{"compound": "tantalum mononitride", "space_group": "P6_3mc", "method": "PET-OMAD-S (machine-learned potential)", "energy relative to the P-62m structure [meV/atom]": 436.1}
{"compound": "hexagonal Pd2Ge", "space_group": "P-62m", "method": "RPBE", "density of states within about 0.2 eV of the Fermi level [states/eV per atom]": 0.215}
{"compound": "Co2WTi", "space_group": "P4/mmm", "method": "WC", "density of states within about 0.2 eV of the Fermi level [states/eV per atom]": 0.988, "mean Fermi velocity [10⁵ m/s]": 2.996}
{"compound": "ordered AlP0.5As0.5", "space_group": "R3m", "system": "P = 6 GPa", "method": "WC", "computed band gap [eV]": 1.12}
{"compound": "rock salt tin antimonide", "space_group": "Fm-3m", "system": "+1% uniaxial deformation along [001]", "method": "SCAN", "density of states within about 0.2 eV of the Fermi level [states/eV per atom]": 0.445, "mean Fermi velocity [10⁵ m/s]": 14.00, "energy relative to the unstrained cell [meV/atom]": 1.204, "uniaxial stress, positive in tension [GPa]": 1.325}
{"compound": "Pb3Si3N8", "space_group": "R3", "system": "lattice parameters set to Ge3Si3N8 values", "method": "vdW-DF-cx", "hole mass (harmonic mean over directions) [m_e]": 1.154}
{"compound": "lead iron tantalate", "space_group": "Pmm2", "system": "-2% biaxial strain parallel to (010)", "method": "DFT-PBE", "remark": "not the ground state", "net magnetic moment [μB/atom]": 0.41}
{"compound": "ScAlN2", "space_group": "Cm", "method": "DFT-PBE", "hole mass (harmonic mean over directions) [m_e]": 3.177}
{"compound": "Ti2ZrNbSi4", "space_group": "Pm", "method": "MACE-MPA-0 (machine-learned potential)", "formation energy [eV/atom]": -0.75}
{"compound": "aluminium chloride", "system": "nanosheet, biaxial in-plane strain ε = +2%", "method": "PET-OMat-S (machine-learned potential)", "remark": "without LO-TO splitting", "highest zone-center phonon frequency [cm-1]": 456}
{"compound": "TaTiSi4", "space_group": "F222", "system": "P = 16 GPa", "method": "AM05", "density of states within about 0.2 eV of the Fermi level [states/eV per atom]": 0.239}
{"compound": "boron nitride", "space_group": "F-43m", "system": "-1.2% uniaxial deformation along [110]", "method": "DFT (r2SCAN)", "volume [Å³/atom]": 5.8, "measured": "unstrained BN (F-43m): volume = 5.91 Å³/atom (diffraction)"}
{"compound": "AuAgCo2", "space_group": "P-6m2", "system": "+2.25% uniaxial deformation along [1-100]", "method": "DFT-PBEsol", "volume [Å³/atom]": 14.1}
{"compound": "Cu2FeSe3", "space_group": "P-6m2", "method": "MACE-MPA-0 (machine-learned potential)", "remark": "not the ground state", "lowest optical phonon at the zone centre (negative if imaginary) [cm⁻¹]": -87.31}
{"compound": "ordered W0.5Mo0.5SSe", "system": "nanosheet, biaxial in-plane strain ε = +0.75%", "method": "GFN1-xTB (tight binding)", "mean electron effective mass [m_e]": 0.50}
{"compound": "VTiC2", "space_group": "R-3m", "system": "-2% biaxial strain parallel to (11-20)", "method": "DFT-PBE", "density of states within about 0.2 eV of the Fermi level [states/eV per atom]": 0.402, "mean Fermi velocity [10⁵ m/s]": 4.150, "mean in-plane stress, positive in tension [GPa]": -13.09}
{"compound": "berlinite (aluminium phosphate)", "space_group": "P3_121", "system": "P = 15 GPa", "method": "DFT-PBEsol", "mean electron effective mass [m_e]": 0.46}
{"compound": "GaV3Ta3Ge", "space_group": "R3", "system": "-0.75% biaxial strain parallel to (10-10)", "method": "DFT-PBEsol", "volume [Å³/atom]": 15.0}
{"compound": "ordered W0.25Mo0.75O3", "space_group": "Pm", "method": "rev-vdW-DF2", "hole mass (harmonic mean over directions) [m_e]": 1.751}
{"compound": "Sr3Si2As4", "space_group": "C2/c", "method": "DFT (r2SCAN)", "lowest optical phonon at the zone centre (negative if imaginary) [cm⁻¹]": 58.26}
{"compound": "beta-AgLi", "space_group": "Pm-3m", "system": "+2% uniaxial deformation along [110]", "method": "DFT-PBEsol", "remark": "without LO-TO splitting", "highest zone-center phonon frequency [cm-1]": 347}
{"compound": "In5PAs2Sb2", "space_group": "R3m", "method": "DFT-PBE", "lattice constant a [Å]": 4.470, "lattice constant c [Å]": 54.86, "density [g/cm³]": 5.240, "mean distance to the nearest neighbour [Å]": 2.703, "shortest distance from P to its first shell of neighbours [Å]": 2.580, "longest distance from P to its first shell of neighbours [Å]": 2.685}
{"compound": "CaCoO2", "space_group": "P4/mmm", "method": "DFT (LDA)", "density of states within about 0.2 eV of the Fermi level [states/eV per atom]": 0.748, "mean Fermi velocity [10⁵ m/s]": 2.838, "spin polarisation near the Fermi level [%]": -73.10, "largest spin moment on one atom [μB]": 1.359}
{"compound": "ordered Hf0.25Ti0.75O2", "space_group": "C2/m", "system": "+1.6% uniaxial deformation along [001]", "method": "DFT-PBE", "longest distance from Ti to its first shell of neighbours [Å]": 2.053, "mean transverse strain [%]": -0.575}